Calculated properties

1. monoclinic ordered Si0.75Ge0.25O2 (C2): PBE lattice parameter a 7.206 Å, lattice parameter b 7.203 Å, cell parameter along the c axis 7.106 Å, density 2.565 g/cc, mean nearest-neighbour (NN) spacing 1.639 Å, conventional unit-cell parameter β 90.29 °
2. Bi2S3, free-standing 2D crystal: r2SCAN lattice parameter a 4.013 Å, lattice parameter b 9.345 Å, mean nearest-neighbour (NN) spacing 2.624 Å, thickness d from the bottommost to the topmost atom 6.348 Å, smallest first-neighbour distance of bismuth 2.591 Å, longest Bi–X distance (X = first-shell neighbor) 3.110 Å
3. hexagonal Li2AgP (P6_3/mmc), at 3 gigapascals: r2SCAN lattice parameter a 4.276 Å, cell parameter along the c axis 7.439 Å, density 4.307 g/cc, mean nearest-neighbour (NN) spacing 2.468 Å, smallest first-neighbour distance of silver 2.469 Å, longest Ag–X distance (X = first-shell neighbor) 2.768 Å
4. SiC3 (Pmm2), at 2 GPa: PBE+D3(BJ) lattice parameter a 2.807 Å, lattice parameter b 6.176 Å, cell parameter along the c axis 5.104 Å, density 2.406 g/cc, mean nearest-neighbour (NN) spacing 1.550 Å, smallest first-neighbour distance of carbon 1.343 Å
5. TaNbC2 (R-3m), +1.5% uniaxial strain along [0001]: PBEsol lattice parameter a 3.130 Å, cell parameter along the c axis 15.64 Å, density 11.18 g/cc, mean nearest-neighbour (NN) spacing 2.223 Å, smallest first-neighbour distance of niobium 2.239 Å, longest Nb–X distance (X = first-shell neighbor) 2.239 Å
6. rhombohedral BiSbS3 (R3m), -3% axial strain in the [1-100] direction: PBE+D3(BJ) lattice parameter a 3.866 Å, cell parameter along the c axis 27.53 Å, density 5.856 g/cc, mean nearest-neighbour (NN) spacing 2.711 Å, smallest first-neighbour distance of sulfur 2.637 Å, longest S–X distance (X = first-shell neighbor) 2.947 Å
7. orthorhombic ZrTaNb2N4 (Pmm2), ε_biax = -3% in the (001) plane: r2SCAN lattice parameter a 2.922 Å, lattice parameter b 5.403 Å, cell parameter along the c axis 5.331 Å, density 10.14 g/cc, mean nearest-neighbour (NN) spacing 2.176 Å, smallest first-neighbour distance of tantalum 2.184 Å
8. NaTiSSe (Pmm2), +3% biaxial strain in the (001) plane: LDA lattice parameter a 3.992 Å, lattice parameter b 4.038 Å, cell parameter along the c axis 6.271 Å, density 2.988 g/cc, mean nearest-neighbour (NN) spacing 2.439 Å, smallest first-neighbour distance of sodium 2.687 Å
9. AlGa3Sb4 (P-43m): PBEsol lattice parameter a 6.127 Å, density 5.220 g/cc, mean nearest-neighbour (NN) spacing 2.652 Å
10. monoclinic FeCo2 (C2/m): PBEsol lattice parameter a 10.83 Å, lattice parameter b 2.469 Å, cell parameter along the c axis 4.928 Å, density 9.000 g/cc, mean nearest-neighbour (NN) spacing 2.432 Å, conventional unit-cell parameter β 103.4 °
11. tetragonal Li2CdSiS4 (I-4), -1% axial strain in the [001] direction: PBE lattice parameter a 5.674 Å, cell parameter along the c axis 10.55 Å, density 2.764 g/cc, mean nearest-neighbour (NN) spacing 2.280 Å, smallest first-neighbour distance of sulfur 2.149 Å, longest S–X distance (X = first-shell neighbor) 2.549 Å [experimental value: unstrained Li2CdSiS4 (orthorhombic, Pmn21): density 2.88 g/cm³ (X-ray density)]
12. orthorhombic Pt3Cd3Sn2 (Pmm2): PBEsol lattice parameter a 4.282 Å, lattice parameter b 6.039 Å, cell parameter along the c axis 5.936 Å, density 12.55 g/cc, mean nearest-neighbour (NN) spacing 2.791 Å
13. monoclinic CoAuC2Se2 (Pc), ε_biax = -1% in the (001) plane: PBE lattice parameter a 5.370 Å, lattice parameter b 5.570 Å, cell parameter along the c axis 5.437 Å, density 8.944 g/cc, mean nearest-neighbour (NN) spacing 1.994 Å, smallest first-neighbour distance of carbon 1.937 Å
14. GeSi2N4 (Cc), -0.5% biaxial strain in the (010) plane: PBE lattice parameter a 6.568 Å, lattice parameter b 9.452 Å, cell parameter along the c axis 5.711 Å, density 4.225 g/cc, mean nearest-neighbour (NN) spacing 1.764 Å, smallest first-neighbour distance of germanium 1.839 Å
15. rhombohedral Ta3V3GaGe (R3): PBEsol lattice parameter a 7.022 Å, cell parameter along the c axis 8.453 Å, density 11.56 g/cc, mean nearest-neighbour (NN) spacing 2.529 Å, smallest first-neighbour distance of vanadium 2.459 Å, longest V–X distance (X = first-shell neighbor) 3.160 Å
16. C54 TiSi2, at 3 gigapascals: r2SCAN lattice parameter a 4.752 Å, lattice parameter b 8.173 Å, cell parameter along the c axis 8.476 Å, density 4.199 g/cc, mean nearest-neighbour (NN) spacing 2.515 Å, smallest first-neighbour distance of silicon 2.506 Å [experimental value: TiSi2 (Fddd): a = 4.8, b = 8.268, c = 8.552 Å (diffraction, on the paper's own axes); TiSi2 (Fddd) at ambient pressure: density 4 g/cm³ (300 K)]
17. hexagonal LaCrGe3 (P6_3/mmc): PBEsol lattice parameter a 6.132 Å, cell parameter along the c axis 5.652 Å, density 7.376 g/cc, mean nearest-neighbour (NN) spacing 2.592 Å, smallest first-neighbour distance of germanium 2.471 Å, longest Ge–X distance (X = first-shell neighbor) 2.620 Å [experimental value: a = 6.198, c = 5.765 Å (polycrystal, 295 K, powder X-ray diffraction)]
18. hexagonal ordered InGa0.5Al0.5O3 (P-6m2): PBEsol lattice parameter a 3.293 Å, cell parameter along the c axis 11.98 Å, density 6.230 g/cc, mean nearest-neighbour (NN) spacing 1.964 Å, smallest first-neighbour distance of aluminum 1.875 Å, longest Al–X distance (X = first-shell neighbor) 1.901 Å
19. pyrite-type PdSb2: PBEsol lattice parameter a 6.461 Å, density 8.616 g/cc, mean nearest-neighbour (NN) spacing 2.674 Å, smallest first-neighbour distance of palladium 2.674 Å, longest Pd–X distance (X = first-shell neighbor) 2.674 Å [experimental value: a = 6.466 Å (single crystal, single-crystal X-ray diffraction), density 8.625 g/cm³ (pyrite, 298 K)]
20. chalcopyrite ZnSiAs2: r2SCAN lattice parameter a 5.607 Å, cell parameter along the c axis 10.93 Å, density 4.706 g/cc, mean nearest-neighbour (NN) spacing 2.387 Å [experimental value: a = 5.606, c = 10.886 Å (chalcopyrite, 298 K), density 4.7 g/cm³ (chalcopyrite)]
21. orthorhombic ordered MoTa0.5Nb0.5O4 (Cmm2), ε_biax = -4.5% in the (001) plane: LDA lattice parameter a 6.565 Å, lattice parameter b 6.577 Å, cell parameter along the c axis 5.984 Å, density 7.632 g/cc, mean nearest-neighbour (NN) spacing 1.929 Å, smallest first-neighbour distance of oxygen 1.863 Å
22. trigonal ordered CuAl0.5Ga0.5O2 (P-3m1), ε_biax = -3% in the (0001) plane: PBE lattice parameter a 2.860 Å, cell parameter along the c axis 11.62 Å, density 5.807 g/cc, mean nearest-neighbour (NN) spacing 1.895 Å, smallest first-neighbour distance of aluminum 1.918 Å, longest Al–X distance (X = first-shell neighbor) 1.918 Å
23. orthorhombic ordered W0.75Mo0.25O3 (Pmm2), +3% axial strain in the [001] direction: PBEsol lattice parameter a 5.295 Å, lattice parameter b 10.60 Å, cell parameter along the c axis 4.055 Å, density 6.128 g/cc, mean nearest-neighbour (NN) spacing 1.820 Å, smallest first-neighbour distance of molybdenum 1.712 Å
24. Cs2SnBr3I3 (Fmm2), +0.75% biaxial strain in the (001) plane: PBE lattice parameter a 11.69 Å, lattice parameter b 11.81 Å, cell parameter along the c axis 11.69 Å, density 4.139 g/cc, mean nearest-neighbour (NN) spacing 3.067 Å, smallest first-neighbour distance of iodine 2.890 Å